Crystal, Symmetry, System, lab value, Method, Result
ytterbium(II) chloride (YbCl2), Pbca, -, -, r2SCAN, theoretical energy band gap 1.26 eV
Sr2SnSe5, P2_12_12, -, "a = 12.057, b = 16.583, c = 8.639 Å (293 K, diffraction, on the paper's own axes)", r2SCAN0, lattice parameter along the a axis 12.099 Å; unit-cell parameter b 16.708 Å; c-axis length 8.717 Å
iron trigallide (FeGa3), P4_2/mnm, -, "formation enthalpy = -99.2 kJ/mol (powder, 298 K, direct synthesis calorimetry)", r2SCAN+D4, E_f -0.12 eV atom⁻¹
Yb2Ni12P7, P-6, -, "a = 9.051, c = 3.658 Å (diffraction)", PBE+U, lattice parameter along the a axis 9.114 Å; c-axis length 3.733 Å
Na2Ti2As2O, I4/mmm, -, -, RPBE, average volume per atom 18.9 Å^3/atom
fluorite calcium fluoride, -, -, a = 5.45 Å, rev-vdW-DF2, lattice parameter along the a axis 5.456 Å
lithium tetraborate (Li2B4O7), I4_1cd, -, -, PBE, B0 40 GPa
cesium tetrachloromercurate (Cs2HgCl4), Pnma, -, -, r2SCAN, B0 10 GPa
2H-MoSe2, P63/mmc, -, bulk modulus = 45.7 GPa, LAK, B0 40 GPa
rock-salt barium selenide, Fm-3m, -, electronic permittivity = 4.9 (rock-salt), r2SCAN+D3, electronic part of the relative permittivity (εel) 4.79
skutterudite rhodium triarsenide, -, -, -, vdW-DF-cx, elastic modulus C33 242 GPa; elastic modulus C44 72.9 GPa; elastic modulus C66 72.9 GPa
CdSiO3, P21/c, -, "volume = 12.62 Å³/atom (293 K, diffraction)", revPBE+D3, average volume per atom 12.9 Å^3/atom
cubic silicon hexaboride, -, -, volume = 10.06 Å³/atom (diffraction), r2SCAN, average volume per atom 10.1 Å^3/atom
BaFe2Se3, Pnma, -, "band gap = 0.25 eV (single crystal, 300 K, optical conductivity onset from reflectivity)", r2SCAN, theoretical min. direct gap 1.09 eV
indium phosphide (InP), -, -, "Debye temperature = 420 K (zincblende, 273 K, calorimetric)", PBE0, Debye temperature 311 K
half-Heusler YNiSb, -, at the r²SCAN equilibrium geometry, -, "PBEsol+DMFT at 600 K with a fixed double counting, paramagnetic", theoretical energy band gap 0.30 eV